Calculated properties

Within DFT (PBEsol), A15 V3Au is found to have a near-Fermi-level density of states (DOS, window half-width ≈ 0.2 eV) of 1.747 states/eV per atom.

Within r2SCAN+D3(BJ), TaW2SnS8 (P3m1) (+2% uniaxial strain along [11-20]) is found to have a ⟨ε⊥⟩ of -0.407 %.

Pb3Sn2ZnTe6 (C2/m) was studied in DFT (PBEsol), where its enthalpy of formation equals -0.3 eV atom⁻¹.

Experiment gives unstrained NbPd3 (I4/mmm) a volume of 14.90 Å³/atom (diffraction). D022 NbPd3 (-2.4% biaxial strain in the (001) plane) was studied in DFT-LDA, where its V/N equals 14 Å^3/atom.

Within HSEsol, K2CaHfSe4 (P2/m) is found to have a calculated band gap of 1.7 eV.

V5Ru4Co (P4/mmm) (-2.25% biaxial strain in the (001) plane) was studied in r2SCAN meta-GGA, where its out-of-plane strain normal to (001) equals 2.810 %.

Ni2Nb2Si3Ge (P4mm) was studied in optPBE-vdW, where its calculated band gap equals 0.0 eV.

Within DFT (PBEsol), Zr3Rh2PdAlIn2 (Amm2) (-1% biaxial strain in the (001) plane) is found to have a V/N of 18 Å^3/atom.

Within MACE-MPA-0 (machine-learned potential), Ta3Ti4 (I4/mmm) (remark: doubtful: it relaxed to a cell whose proportions differ from the given one's by over 8%) is found to have a V/N of 17 Å^3/atom.

Within r2SCAN meta-GGA, InVO4 (Cmcm) (+1% biaxial strain in the (001) plane) is found to have a strain energy of 1.539 meV atom⁻¹ and a direction-averaged in-plane stress σip (positive for tension) of 1.817 GPa.

Within rev-vdW-DF2, C8H22N2O20 (P-1) (remark: doubtful) is found to have a hole conductivity effective mass (directional harmonic mean) of 8.653 mₑ.

Within r2SCAN+SOC, AuIn2BiSe2 (I-4m2) is found to have a near-Fermi-level density of states (DOS, window half-width ≈ 0.2 eV) of 0.100 states/eV per atom.